Task: estimate the r2SCAN meta-GGA result for cubic CuGaTi6 (F4132).
Answer: volume 16 Å³/atom

Q: What does r2SCAN+rVV10 give for monoclinic Fe4Se5V (P21/c)?
A: The volume is 21 Å³/atom.

Task: estimate the r2SCAN meta-GGA result for monoclinic GeO6Ta2 (C2/c).
Answer: volume 13 Å³/atom

Q: What does r2SCAN+U give for orthorhombic CoI2O8 (Ama2)?
A: The volume is 14 Å³/atom.

Task: estimate the r2SCAN+rVV10 result for tetragonal Br4LiTl (I-4).
Answer: volume 31 Å³/atom

Q: What does r2SCAN+U+rVV10 give for monoclinic AsInMnO5 (P21/c)?
A: The volume is 13 Å³/atom.

Task: estimate the r2SCAN+U result for triclinic Fe16Mn7O32 (P-1).
Answer: volume 11 Å³/atom

Q: What does r2SCAN+rVV10 give for AuTaSe (Cc)?
A: The volume is 20 Å³/atom.

Q: What does r2SCAN+rVV10 give for tetragonal As2Ru3 (P-4m2)?
A: The volume is 15 Å³/atom.

Task: estimate the r2SCAN+rVV10 result for monoclinic ClH2NRb2 (P21/m).
Answer: volume 20 Å³/atom

Task: estimate the r2SCAN meta-GGA result for TaB (Pnma) (no spin).
Answer: volume 11 Å³/atom
In the lab, TaB (Cmcm) shows a volume of 11.21 Å³/atom (diffraction).

Task: estimate the r2SCAN+U result for Ga3VO6 (C2/c).
Answer: volume 11 Å³/atom

Q: What does r2SCAN+rVV10 give for trigonal P2PtSY2 (P-3)?
A: The volume is 20 Å³/atom.

Q: What does r2SCAN+rVV10 give for monoclinic Bi3GaTe6 (C2/m)?
A: The volume is 35 Å³/atom.

Task: estimate the r2SCAN+U result for LaNi2NO5 (P-1).
Answer: volume 13 Å³/atom

Q: What does r2SCAN meta-GGA give for cubic H12Mg3Rh2 (Pn-3)?
A: The volume is 8 Å³/atom.

Q: What does r2SCAN+rVV10 give for orthorhombic InSc3Se6 (Fdd2)?
A: The volume is 24 Å³/atom.

Q: What does r2SCAN meta-GGA give for gamma-MoC (P-6m2)?
A: The volume is 10 Å³/atom.

Q: What does r2SCAN+U+rVV10 give for α-F3Fe?
A: The volume is 12 Å³/atom.
In experiments on F3Fe (R-3c), the volume is 12.98 Å³/atom (diffraction).

Q: What does r2SCAN meta-GGA give for tetragonal ordered Sn0.5Ge0.25Si0.25 (I-42d)?
A: The volume is 28 Å³/atom.

Q: What does r2SCAN meta-GGA give for tetragonal Ca4MgPtSi2 (I4/mcm)?
A: The volume is 23 Å³/atom.

Q: What does r2SCAN meta-GGA give for trigonal ordered Sc0.6In0.4N (P-3m1)?
A: The volume is 12 Å³/atom.

Task: estimate the r2SCAN+rVV10 result for Sn2SiO4 (P2).
Answer: volume 15 Å³/atom

Q: What does HSE06+D3 give for rhombohedral SSe2Tl6 (R-3)?
A: The volume is 30 Å³/atom.